When rocksalt PbTe [Fm-3m, No. 225] is calculated with HSE06+D3, the volume is 32.7 Å³/atom. As measured, PbTe (Fm-3m) has a volume of 33.60 Å³/atom (diffraction). When post-perovskite CaPtO3 is calculated with HSE06+D3, the volume is 11.0 Å³/atom. In experiments on it, the volume is 11.40 Å³/atom (diffraction). We ran HSE06, corrected for spin-orbit coupling on Bi3O4Cl [C2/c, No. 15] and found that its formation energy is -1.02 eV/atom. We ran LDA on Zr5Ge3 [P6_3/mcm, No. 193] and found that its formation energy is -0.88 eV/atom. We ran PBE+U on BaV2O6·H2O [P2_12_12_1, No. 19] and found that its bulk modulus is 22 GPa. When NdPt2 [Fd-3m, No. 227] is calculated with rVV10, the volume is 20.4 Å³/atom. Measurements on it find a volume of 18.98 Å³/atom (diffraction). We ran rVV10 on Pb2MnO4 [P-42_1c, No. 114] and found that its lattice constant a is 12.953 Å and its lattice constant c is 5.221 Å. Experimentally, it has a = 12.773, c = 5.142 Å (diffraction). When BaLa2In2S7 [Pbam] is calculated with r²SCAN0, the volume is 24.7 Å³/atom. We ran HSEsol on EuO [Fm-3m] and found that its Debye temperature is 359 K. In the lab, it shows a Debye temperature of 353 K. We ran AM05 on NiPS3 [C2/m] (remark: it relaxed far from the starting structure) and found that its lattice constant a is 5.734 Å, its lattice constant b is 9.925 Å, its lattice constant c is 9.993 Å and its cell angle β is 103.18 degrees. As measured, it has a = 5.816, b = 10.074, c = 6.621 Å (monoclinic layered, single crystal, 293 K, single-crystal XRD, on the paper's own axes). When lime (CaO) is calculated with GGA-PBE, the formation energy is -2.95 eV/atom. In the lab, it shows a formation enthalpy of -635.09 kJ/mol. When Tl6SeI4 [P4/mnc, No. 128] is calculated with r²SCANh, the lattice constant a is 9.326 Å and the lattice constant c is 9.928 Å. Experiment gives it a = 9.178, c = 9.675 Å (diffraction). We ran vdW-DF-cx on FeBr2 [P-3m1, No. 164] and found that its spin moment of Fe is 3.44 μB. In experiments on it, the ordered moment is 4.2 μB (for Fe, 4.2 K). We ran vdW-DF-cx on β-MgMoO4 [C2/m, No. 12] and found that its formation energy is -2.37 eV/atom. As measured, it has a formation enthalpy of -341.2 kcal/mol (298 K, EMF). When pyrophanite (MnTiO3) is calculated with LDA, the volume is 10.1 Å³/atom. When it is measured, the volume is 10.89 Å³/atom (diffraction). When beta-Ga2O3 [C2/m] is calculated with B3LYP, the bulk modulus is 172 GPa. In the lab, it shows a bulk modulus of 202 GPa (β). We ran r²SCANh on In2Te3 [Imm2, No. 44] (based on the r²SCAN-rVV10 crystal structure) and found that its calculated least direct gap is 1.10 eV. When In2Te3 (F-43m) is measured, the smallest direct gap is 1.14 eV (298 K). We ran r²SCAN on γ-Si3N4 [Fd-3m] and found that its formation energy is -1.12 eV/atom. As measured, Si3N4 (Fd-3m) has a formation enthalpy of -776 kJ/mol (powder, oxide melt drop solution calorimetry). When diamond-cubic Ge [Fd-3m, No. 227] is calculated with GGA-PBE, the volume is 23.9 Å³/atom. In the lab, Ge (Fd-3m) shows a volume of 22.64 Å³/atom (298 K, diffraction). We ran r²SCAN on pyrochlore KOs2O6 and found that its volume is 14.3 Å³/atom. Experimentally, it has a volume of 14.25 Å³/atom (diffraction). When MgB4 [Pnma, No. 62] is calculated with GGA-PBE, the formation energy is -0.14 eV/atom. Experimentally, MgB4 (Pnma) has a formation enthalpy of -25.1 kcal/mol (298 K, high-temperature equilibrium). When AlCl3 [C2/m, No. 12] is calculated with HSE06+D3, the calculated band gap is 6.64 eV. We ran PBE0 on CaCuP2O7 [P2_1/c, No. 14] and found that its lattice constant a is 5.244 Å, its lattice constant b is 8.075 Å, its lattice constant c is 13.337 Å and its cell angle β is 111.10 degrees. When matlockite-type BaClF [P4/nmm, No. 129] is calculated with revPBE+D3, the lattice constant a is 4.407 Å and the lattice constant c is 7.303 Å. Experimentally, it has a = 4.391 Å (PbFCl type).